ordered GaTe0.5Se0.5 (P-6m2), external pressure of 4 GPa
functional: r²SCAN
calculated direct gap Eg,dir: 0.781 eV
measured: GaTe0.5Se0.5 (alloy, monoclinic, C2/m): band gap 1.8 eV (nanostructure, photoluminescence)

La2CoVO6 (P2_1/c)
functional: PBE+U
lattice parameter a: 5.562 Å
unit cell dimension b: 5.630 Å
cell length c: 9.686 Å
angle β between the conventional lattice vectors a and c: 124.7 deg